{"compound": "alpha-HGaO₂", "space_group": "#62", "system": "-0.75% strain applied along the [010] axis", "expt.": "HGaO2 (Pnma): band gap = 4.9 eV (nanostructure, UV-vis absorption)", "method": "PBEsol", "calculated lowest direct band-gap energy E_dir [eV]": 3.627}
{"compound": "Mg₂HgZnO₄", "space_group": "#99", "method": "WC", "remark": "doubtful", "density of electronic states g(E) within roughly 0.2 eV on either side of the Fermi level [states/eV per atom]": 0.045}
{"compound": "TaWSe₄", "system": "two-dimensional structure", "method": "PBE", "E_vac − E_F [eV]": 5.29}
{"compound": "Ba₂MgF₆", "space_group": "#164", "method": "AM05", "calculated lowest direct band-gap energy E_dir [eV]": 5.629}
{"compound": "B2 AuMg", "space_group": "Pm-3m", "method": "SCAN", "density of electronic states g(E) within roughly 0.2 eV on either side of the Fermi level [states/eV per atom]": 0.265}
{"compound": "Y₃Sc₂InN₆", "space_group": "#8", "method": "PET-OMat-S (machine-learned potential)", "bulk modulus B [GPa]": 166}
{"compound": "ScYAl₂O₆", "space_group": "#164", "system": "+1.6% equibiaxial strain in (112̄0), other strain components zero", "method": "LDA", "calculated energy band gap [eV]": 3.68}
{"compound": "Sc₃Al₂N₅", "space_group": "#71", "method": "PBEsol", "cell volume per atom [Å^3/atom]": 10.1}